How well do first-principles methods describe CsYCdSe3 (Cmcm)?

### Volume
| source | value | notes |
|---|---|---|
| r2SCAN0 | 31.96 Å³/atom | calculated |
| BEEF-vdW | 33.44 Å³/atom | calculated |
| PBEsol | 30.56 Å³/atom | calculated |
| HSE06+D3 | 29.72 Å³/atom | calculated |
| RPBE | 35.11 Å³/atom | calculated |
| MACE-MPA-0+D3(BJ) (machine-learned potential) | 30.76 Å³/atom | calculated |
| HSE06 | 32.39 Å³/atom | calculated |
| vdW-DF3-opt2 | 30.76 Å³/atom | calculated |
| PBE | 32.87 Å³/atom | calculated |
| MS2 | 31.74 Å³/atom | calculated |
| optB86b-vdW | 31.01 Å³/atom | calculated |
| PBE0 | 32.34 Å³/atom | calculated |
| r2SCAN+rVV10 | 31.06 Å³/atom | calculated |
| r2SCAN | 32.09 Å³/atom | calculated |
| measured | 30.91 Å³/atom | 153 K, diffraction |

### Band gap
| source | value | notes |
|---|---|---|
| mTASK, on the r2SCAN+rVV10 structure | 4.02 eV | calculated |
| vdW-DF3-opt2 | 2.00 eV | calculated |
| HSE06 | 3.11 eV | calculated |
| GLLB-SC, on the r2SCAN+rVV10 structure | 3.81 eV | calculated |
| rev-vdW-DF2 | 2.02 eV | calculated |
| CAM-B3LYP, on the r2SCAN+rVV10 structure | 5.73 eV | calculated |
| LDA | 2.03 eV | calculated |
| PBEsol | 2.08 eV | calculated |
| r2SCAN | 2.69 eV | calculated |
| DD-r2SCANH with spin-orbit coupling, on the r2SCAN+rVV10 structure | 3.69 eV | calculated |
| mBJ | 3.04 eV | calculated |
| B3LYP, on the r2SCAN+rVV10 structure | 3.47 eV | calculated |
| PBE | 2.09 eV | calculated |
| an optimally tuned hybrid with spin-orbit coupling, on the r2SCAN+rVV10 structure | 3.77 eV | calculated |
| measured | 2.54 eV | optical gap, for light along the 11.1 Å axis, at an unstated temperature, by optical absorption, on a single crystal |

### Density
| source | value | notes |
|---|---|---|
| HSEsol | 5.13 g/cm³ | calculated |
| r2SCAN+rVV10 | 5.09 g/cm³ | calculated |
| PBEsol | 5.165 g/cm³ | calculated |
| r2SCAN | 4.93 g/cm³ | calculated |
| HSE06 | 4.88 g/cm³ | calculated |
| PBE | 4.809 g/cm³ | calculated |
| HSE06+D3 | 5.32 g/cm³ | calculated |
| measured | 5.114 g/cm³ | orthorhombic, 153 K, calculated from X-ray cell |